DFT results

Calculations on ScHf6N9 (P-31m) with r2SCAN meta-GGA yield a net magnetization of 0.00 μB/atom.
Calculations on KThPt₄ (F4̄3m) with r2SCAN meta-GGA yield a decomposition energy ΔE_d (compound minus competing phases) of 72 meV per atom and a density of states at the Fermi level of 0.76 per eV per atom.
As measured, Rb2O (Fm-3m) has a volume of 25.52 Å³/atom (diffraction). Calculations on Rb2O (P-3m1) with r²SCAN+rVV10 yield an average volume per atom of 28.1 Å³ per atom.
With r2SCAN meta-GGA, we obtain for Ca₈Y₄Cu₃O₆N₆ (Immm) a K_0 of 122 GPa.
With r²SCAN+rVV10, we obtain for CsSeS (P1̄) a mean sound velocity (Debye average) of 1.22 km/s, a maximum speed of sound in any direction of 2.71 km/s, a min. single-crystal sound speed (all directions) of 0.72 km/s, an acoustic impedance Z (polycrystal) of 8.9 MRayl and a Cahill–Watson–Pohl κ_L,min at T = 300 K of 0.23 W/(m·K).
Calculations on PaO2(OH)·3H2O (P-1) with r²SCAN+rVV10 yield a formation energy per atom of -1.75 eV atom⁻¹.
Calculations on the orthorhombic lanthanum yttriate (001) surface with r²SCAN+rVV10 yield a γ_surf of 1.35 J/m².
With rev-vdW-DF2, we obtain for (C2F4)5(C2IF3) (P1) a density ρ of 2.20 g/cm3 and a decomposition energy ΔE_d (compound minus competing phases) of 409 meV per atom.
With r2SCAN meta-GGA, we obtain for Mg₁₃TeS₁₂ (C2/m) a net magnetization of 0.00 μB/atom.
Calculations on Zr₃H₅ (C2/m) with r2SCAN meta-GGA yield a net magnetization of 0.00 μB/atom.
Calculations on Cs3TiF7 (P4/mbm) (face: (0 0 1)) with r²SCAN+rVV10 yield a ⟨γ⟩_Wulff of 0.31 J/m², a proportion of the equilibrium particle surface occupied by the dominant facet type of 40 %, a particle flatness (Wulff model) of 1, an elongation of the equilibrium crystal habit of 1.4, a degree of sphericity of the equilibrium crystal habit of 0.93 and an E_f of a 5 nm nanoparticle of -3.428 eV atom⁻¹.
Calculations on FeCoPd₁₀ (P3m1) with r2SCAN meta-GGA yield a density ρ of 11.22 g/cm3, a decomposition energy ΔE_d (compound minus competing phases) of 30 meV per atom, an atomization energy per atom of 4.25 eV atom⁻¹ and a density of states at the Fermi level of 1.01 per eV per atom.
With r2SCAN meta-GGA, we obtain for HgBeSiO₄ (I4̄) a calculated electronic band gap of 2.10 eV.
Calculations on vanadium(IV) sulfide (P6̄2c) with r²SCAN+rVV10 yield an average volume per atom of 18.3 Å³ per atom.
Calculations on Ca₄Bi₉CdSbO₃₀ (P312) with HSE06 hybrid DFT yield a calculated band-gap energy (incl. SOC) of 2.41 eV.
Calculations on Ti₂ZnSb₃ (R3m) with r2SCAN meta-GGA yield a net magnetization of 0.00 μB/atom.